| Formula | Symmetry | Case | experiment | Method | Remark | Result |
|---|---|---|---|---|---|---|
| HfZrMo4O16 | C2 | - | - | DFT-PBEsol | doubtful | reciprocal of the direction-averaged inverse hole effective mass 2.040 m₀ |
| Mg2LaTaO6 | R-3, No. 148 | [11-20] axis strained uniaxially by +3% | - | r2SCAN+rVV10 | doubtful | reciprocal of the direction-averaged inverse hole effective mass 2.594 m₀ |
| carbon dioxide (CO2) | C2/c, No. 15 | pressure: 6 GPa | - | DFT (r2SCAN) | - | reciprocal of the direction-averaged inverse hole effective mass 2.530 m₀ |
| iron disilicide (FeSi2) | Cmce, No. 64 | pressure: 4 GPa | FeSi2 (Cmce) at ambient pressure: hole mass = 0.9 m_e (multi-band fit to Udono's measured conductivity) | DFT-PBEsol | doubtful | reciprocal of the direction-averaged inverse hole effective mass 0.258 m₀ |
| Li9BiSb2 | Immm, No. 71 | biaxial ε∥ = +1.5%, (001) plane | - | DFT (r2SCAN) | - | reciprocal of the direction-averaged inverse hole effective mass 0.285 m₀; strain-induced change in total energy 2.158 meV/atom; direction-averaged in-plane stress σip (positive for tension) 1.241 GPa |
| C8H7SbO2 | P21 | - | - | r2SCAN+D3(BJ) | doubtful | reciprocal of the direction-averaged inverse hole effective mass 4.247 m₀ |
| C2As2F12N2Te4 | P21/c, No. 14 | pressure: 2 GPa | - | rev-vdW-DF2 | doubtful | reciprocal of the direction-averaged inverse hole effective mass 2.691 m₀ |
| AlGeTaO6 | P42nm, No. 102 | [001] axis strained uniaxially by +1% | - | DFT (r2SCAN) | - | reciprocal of the direction-averaged inverse hole effective mass 1.599 m₀; strain-induced change in total energy 1.258 meV/atom; σ (uniaxial, tension positive) 4.254 GPa |
| potassium tellurate(VI) (K2TeO4) | I4/mmm, No. 139 | - | - | LMBJ | doubtful | reciprocal of the direction-averaged inverse hole effective mass 3.760 m₀ |
| layered hexagonal MgMoN2 | - | biaxial ε∥ = +3%, (0001) plane | - | DFT (r2SCAN) | - | reciprocal of the direction-averaged inverse hole effective mass 0.385 m₀ |
| HfSn2ZrS8 | C2/m, No. 12 | - | - | DFT-PBEsol | - | reciprocal of the direction-averaged inverse hole effective mass 0.340 m₀ |
| CdZnPbSe4 | I-4, No. 82 | cell parameters taken from CdZnSnSe4 | - | DFT-PBEsol | doubtful: the gap is so narrow that the bands may be inverted | reciprocal of the direction-averaged inverse hole effective mass 0.121 m₀ |
| Rb4HfTe4 | I-42m, No. 121 | - | - | DFT-PBEsol | - | reciprocal of the direction-averaged inverse hole effective mass 2.100 m₀ |
| Cs2MnF5 | P4/mmm, No. 123 | +1.5% biaxial strain parallel to (001), zero out-of-plane strain | - | DFT-PBEsol | not the ground state; doubtful: the gap is so narrow that the bands may be inverted | reciprocal of the direction-averaged inverse hole effective mass 1.641 m₀ |
| LiNbRhIn | F-43m, No. 216 | - | - | DFT (LDA) | - | reciprocal of the direction-averaged inverse hole effective mass 0.276 m₀ |
| silicon(IV) oxide (SiO2) | P6322, No. 182 | [11-20] axis strained uniaxially by -0.8% | - | hybrid DFT (HSE06) | doubtful | reciprocal of the direction-averaged inverse hole effective mass 1.603 m₀ |
| C5H5NO | P41212, No. 92 | pressure: 2 GPa | - | rVV10 | - | reciprocal of the direction-averaged inverse hole effective mass 2.891 m₀ |
| ZrSnS4 | P-4m2, No. 115 | - | - | DFT-PBEsol | - | reciprocal of the direction-averaged inverse hole effective mass 0.651 m₀ |
| SrYF5 | P4/mmm | - | - | DFT (r2SCAN) | doubtful | reciprocal of the direction-averaged inverse hole effective mass 3.664 m₀ |
| C2H6Cl5SeTa | Cmc21, No. 36 | pressure: 0.5 GPa | - | rVV10 | - | reciprocal of the direction-averaged inverse hole effective mass 3.244 m₀ |
| Sc2NbVO8 | I-4m2, No. 119 | - | - | AK13 | - | reciprocal of the direction-averaged inverse hole effective mass 3.728 m₀ |
| Ge2H12B2N2 | P21/c, No. 14 | pressure: 2 GPa | - | LAK | - | reciprocal of the direction-averaged inverse hole effective mass 1.359 m₀ |
| C4H8N3O4As | P1, No. 1 | pressure: 1 GPa | - | r2SCAN+D3(BJ) | doubtful | reciprocal of the direction-averaged inverse hole effective mass 4.918 m₀ |
| ordered Mg0.5Zn0.5O | P3m1, No. 156 | under uniaxial strain of +3% in the [11-20] direction, other dimensions fixed | - | LDA+U | doubtful | reciprocal of the direction-averaged inverse hole effective mass 0.832 m₀ |